Computed values

* CdSe2 (Fm-3m, no. 225): vdW-DF3-opt1 D(E) averaged from about 0.2 eV below to about 0.2 eV above E_F 0.754 states/eV per atom, mean Fermi velocity ⟨v_F⟩ 7.012 10⁵ m/s
* Ba3NiNb2O9 (P-3m1): CHGNet 0.3.0 (machine-learned potential) mean atomic volume 14 Å^3/atom
* Nb4Sn3 (I4/mmm, no. 139): PET-OMat-S (machine-learned potential) frequency of the lowest Γ-point optical mode (negative values denote imaginary frequencies) 67.29 cm⁻¹
* PtAgRu6 (P4/mmm, no. 123): SevenNet-0 (machine-learned potential) (remark: without LO-TO splitting) highest phonon wavenumber at q = 0 (without LO–TO splitting) 209 cm⁻¹
* CrPd2O6 (C2/m, no. 12), spin polarization neglected: rev-vdW-DF2 energy relative to the FM-initialized state 507.4 meV per Cr atom
* YNiIn5 (P4/mmm, no. 123): PBEsol formation energy -0.4 eV/atom
* La4PSe3 (I4/mmm), +1.5% biaxial strain in the (001) plane: PBEsol D(E) averaged from about 0.2 eV below to about 0.2 eV above E_F 0.515 states/eV per atom, E(ε) − E(0) 7.642 meV atom⁻¹, mean biaxial stress (tension positive) 2.858 GPa
* InGa5AsSb5 (P3m1, no. 156): PET-OMat-S (machine-learned potential) mean atomic volume 30 Å^3/atom
* BaSiF6 (R-3): PBEsol (remark: doubtful: two programs disagree under PBEsol) median energy of optical transitions 16.89 eV
* CaMgAg3AuIn2 (R-3m, no. 166): r²SCAN (remark: doubtful: it includes the strain energy of another functional's geometry) formation energy -0.3 eV/atom
* Hf2ZrSnO8 (I-42m, no. 121): SevenNet-0 (machine-learned potential) mean atomic volume 12 Å^3/atom
* Pd6BiAs (R-3m, no. 166), -0.75% uniaxial strain parallel to [0001]: MACE-MPA-0 (machine-learned potential) mean atomic volume 17 Å^3/atom
* XA-type Fe2CoSi, (001) biaxial strain, ε = +1%: PBEsol net magnetization 1.2 μ_B/atom; vs lab value: unstrained Fe2CoSi (F-43m): saturation moment per atom = 1.3 μB (polycrystal, 1.8 K, SQUID magnetometry)
* scheelite-type CaMoO4 (I41/a), +1.6% biaxial strain in the (100) plane: LAK average electron effective mass 2.48 mₑ
* MgBeZn2Te4 (P3m1): PBEsol (remark: without LO-TO splitting) highest phonon wavenumber at q = 0 (without LO–TO splitting) 459 cm⁻¹
* TiSn3SSe7 (Pm, no. 6), (001) biaxial strain, ε = -1.6%: MGGAC (remark: doubtful: so small a gap may close between the k-points) median energy of optical transitions 4.393 eV
* pre-perovskite lead titanium oxide, 15 GPa: PET-OMAD-S (machine-learned potential) mean atomic volume 12 Å^3/atom; vs lab value: PbTiO3 (I4/m) at ambient pressure: volume = 14.65 Å³/atom (293 K, diffraction)
* Y4NiGa3 (Imm2, no. 44), using the Y4PtGa3 cell parameters: PBEsol D(E) averaged from about 0.2 eV below to about 0.2 eV above E_F 0.856 states/eV per atom
* RbCuAlF6 (P312, no. 149): rSCAN (remark: doubtful: the average over energy may be far from the value at the Fermi level itself, and can even change the other way) D(E) averaged from about 0.2 eV below to about 0.2 eV above E_F 0.594 states/eV per atom
* Ni3In2Sn3 (R-3m, no. 166): PBEsol D(E) averaged from about 0.2 eV below to about 0.2 eV above E_F 0.526 states/eV per atom
* Ti2CrRuN4 (P-6m2): WC D(E) averaged from about 0.2 eV below to about 0.2 eV above E_F 0.653 states/eV per atom
* Fe3AlN4 (R3m), +2.4% biaxial strain in the (0001) plane: MACE-MPA-0 (machine-learned potential) mean atomic volume 10 Å^3/atom
* Au4Ga3Sb (I4/mmm), on the lattice of Au4Sn3Sb: r²SCAN calculated band gap 0.0 eV
* CsRbAgBi (P21/m, no. 11): PBEsol polycrystalline shear modulus in the Voigt-Reuss-Hill approximation 6.26 GPa, VRH-averaged elastic modulus E 16.46 GPa, isotropic Poisson ratio (VRH) 0.314, isotropic aggregate V_P 2.042 km/s, polycrystalline shear wave velocity 1.063 km/s